DFT results

Ba3PtO4 (Pmm2) was studied in r²SCAN, where its computed min. direct gap equals 0.70 eV.
Within HSE06, ordered Ga0.5Al1.5O3 (Ia-3) is found to have a computed min. direct gap of 6.36 eV. In the lab, Ga0.5Al1.5O3 (alloy, R-3c) shows a band gap of 7.88 eV (film, XPS energy-loss onset).
ordered WSe0.5S1.5 (R3m) was studied in HSE06, where its computed min. direct gap equals 2.15 eV and its computed fundamental gap including spin–orbit effects equals 1.41 eV.
Within HSE06, CdSc2Se4 (Fd-3m) is found to have a computed min. direct gap of 1.35 eV and a computed fundamental gap including spin–orbit effects of 1.20 eV.
zinc-blende cadmium(II) telluride (F-43m) was studied in HSE06, where its computed min. direct gap equals 1.49 eV, its computed fundamental gap including spin–orbit effects equals 1.19 eV, its crystal density equals 5.61 g/cm3 and its decomposition energy ΔE_d (compound minus competing phases) equals -357 meV atom⁻¹. Measurements on it find a band gap of 1.44 eV (β, 300 K), a band gap of 1.5 eV (bulk) and a density of 5.86 g/cm³ (cubic).
Within HSE06, AgCuBeGeTe4 (I-4) is found to have a computed min. direct gap of 1.43 eV, a computed fundamental gap including spin–orbit effects of 0.95 eV, a crystal density of 5.83 g/cm3 and a decomposition energy ΔE_d (compound minus competing phases) of -3 meV atom⁻¹.
PbHf2SnSe2S4 (P2_1/c) was studied in HSE06, where its computed min. direct gap equals 1.51 eV.
CaCdHf2O6 (R-3) was studied in HSE06, where its computed min. direct gap equals 5.35 eV, its crystal density equals 7.53 g/cm3 and its decomposition energy ΔE_d (compound minus competing phases) equals 13 meV atom⁻¹.
Within HSE06, ordered MgIn0.25Ga1.75Te4 (P1) is found to have a computed min. direct gap of 1.31 eV and a computed fundamental gap including spin–orbit effects of 1.10 eV.
pyrochlore dysprosium digermanate was studied in HSE06 (remark: 4f levels left out), where its computed min. direct gap equals 5.29 eV.
Cu2BeSiSe2S2 (Pc) was studied in HSE06, where its computed min. direct gap equals 3.16 eV, its computed fundamental gap including spin–orbit effects equals 3.00 eV, its crystal density equals 4.38 g/cm3 and its decomposition energy ΔE_d (compound minus competing phases) equals 10 meV atom⁻¹.
Within HSE06+D3, Zn2SiS4 (Pnma) is found to have a computed min. direct gap of 3.84 eV, a crystal density of 3.31 g/cm3 and a decomposition energy ΔE_d (compound minus competing phases) of 71 meV atom⁻¹.
Within HSE06, InSbO2F4 (P2_1/c) is found to have a computed min. direct gap of 3.59 eV and a computed fundamental gap including spin–orbit effects of 3.57 eV.
LaTh2ON3 (R-3m) was studied in HSE06, where its computed min. direct gap equals 2.88 eV and its computed fundamental gap including spin–orbit effects equals 2.15 eV.
NiInAlBr6 (P-1) was studied in r2SCAN+U, where its computed min. direct gap equals 2.20 eV and its computed fundamental gap including spin–orbit effects equals 2.18 eV.
Si6P2S9 (P-43m) was studied in HSE06, where its computed min. direct gap equals 3.20 eV, its crystal density equals 1.79 g/cm3 and its decomposition energy ΔE_d (compound minus competing phases) equals 49 meV atom⁻¹.
HfSi5N8 (Pnma) was studied in HSE06, where its computed min. direct gap equals 3.82 eV, its computed fundamental gap including spin–orbit effects equals 3.65 eV, its crystal density equals 4.61 g/cm3 and its decomposition energy ΔE_d (compound minus competing phases) equals 43 meV atom⁻¹.
PbZr2GeO8 (I-42m) was studied in HSE06, where its computed min. direct gap equals 2.77 eV and its computed fundamental gap including spin–orbit effects equals 2.65 eV.
praseodymium orthoaluminate (PrAlO3) (Imma) was studied in r²SCAN (remark: 4f levels left out), where its computed min. direct gap equals 4.07 eV.
TiNbO3(PO4) (Pc) was studied in HSE06, where its computed min. direct gap equals 4.10 eV.
Within HSE06, Cu2MgRe2Cl12 (P2) is found to have a computed min. direct gap of 1.20 eV.
Within HSE06, FeSn(BO3)2 (R-3) is found to have a computed min. direct gap of 2.93 eV.
NaBiTiO4 (Pbcm) was studied in HSE06, where its computed min. direct gap equals 3.98 eV.
Cs8PdI6 (Pm-3m) was studied in HSE06, where its computed min. direct gap equals 1.66 eV and its computed fundamental gap including spin–orbit effects equals 1.35 eV.
Within HSE06, Ba2Pa2O7 (Fd-3m) is found to have a computed min. direct gap of 2.72 eV.
Within HSE06, CaMgPI (P-3m1) is found to have a computed min. direct gap of 3.35 eV and a crystal density of 3.11 g/cm3.
SrCo2O4 (Pnma) was studied in r²SCAN, where its computed min. direct gap equals 1.14 eV.
NaOH·H2O (P-1) was studied in HSE06, where its computed min. direct gap equals 6.26 eV.
Ge3Sb4O12 (I-43d) was studied in HSE06, where its computed min. direct gap equals 4.82 eV.
Within HSE06, Ga4SeS3 (P63/mmc) is found to have a computed min. direct gap of 2.45 eV and a computed fundamental gap including spin–orbit effects of 2.45 eV.
scandium orthoniobate (ScNbO4) (C2/m) was studied in HSE06, where its computed min. direct gap equals 5.31 eV. As measured, ScNbO4 (monoclinic wolframite-type, P2/c) has a band gap of 4.8 eV (powder, UV-vis diffuse reflectance).
Na2NbSbO6 (R-3) was studied in HSE06, where its computed min. direct gap equals 5.06 eV.